First-principles data

formula & space group & case & observed & functional & result \\
\hline
CuAl2 & P4/mmm & on the lattice of IrAl2 & - & r²SCAN & DOS within ~0.2 eV of E_F 0.310 states/eV per atom; average v_F 10.33 10⁵ m/s; direction-averaged Drude plasma frequency 7.814 eV; in-plane Drude plasma frequency 7.574 eV; c-axis Drude plasma frequency 8.272 eV; ρ × λ (directional average) 9.514 10⁻¹⁶ Ω m² \\
InB3P4 & I-42m & - & - & DFT-LDA & cell volume per atom 14 Å3/atom \\
ScInN₂ & P4/mmm, No. 123 & - & - & PET-OMat-S (machine-learned potential) & cell volume per atom 12 Å3/atom \\
SiSn & P-6m2, No. 187 & (0001) plane strained biaxially by +1.5% & - & GFN1-xTB (tight binding) & total energy per atom referenced to zero strain 4.518 meV per atom; average in-plane normal stress (+ tensile, − compressive) 1.754 GPa \\
ZnO & F-43m & - & band gap = 3.27 eV (zinc blende) & DFT-LDA & theoretical band gap 0.6 eV \\
B1 CaS & - & - & - & GGA-PBEsol & aggregate compressional wave velocity V_P 6.630 km s⁻¹; transverse sound velocity v_t of the polycrystalline aggregate 3.959 km s⁻¹; Debye temperature Θ_D from the average sound velocity 462.6 K \\
Ru₃Ir & P-6m2, No. 187 & - & - & GGA-PBEsol & cell volume per atom 13 Å3/atom \\
B₂NP & Cm, No. 8 & uniaxial strain ε = +0.75% along [010] & - & PBE+D3(BJ) & cell volume per atom 10 Å3/atom \\
GeSi3 & P3m1 & - & - & GGA-PBEsol & a-axis lattice constant 3.863 Å; cell length c 6.383 Å; volumetric mass density 3.159 g/cm3; average nearest-neighbour interatomic distance 2.367 Å \\
B1 MgS & - & uniaxial strain ε = -1.5% along [110] & - & GW (G0W0 from PBEsol) & theoretical min. direct gap 5.166 eV \\
delafossite CuRhO₂ & R-3m, No. 166 & - & - & GGA-PBEsol & bulk modulus B 188 GPa \\
B19 WIr & - & (001) plane strained biaxially by -0.75% & unstrained WIr (Pmma): volume = 14.78 Å³/atom (diffraction) & r²SCAN & cell volume per atom 15 Å3/atom \\
ZrNbCN & I41md & - & - & GGA-PBE & cell volume per atom 12 Å3/atom \\
K₂Te & Fm-3m, No. 225 & - & - & r²SCAN & theoretical band gap 2.6 eV \\
CsCl-type IrGa & - & - & formation enthalpy = -86.6 kJ/mol (298 K, direct synthesis calorimetry) & DFT-LDA & E_f -0.4 eV/atom \\
LiMg & Cmme, No. 67 & periodic 2/2 multilayer & - & GGA-PBEsol & DOS within ~0.4 eV of E_F 0.399 states/eV per atom \\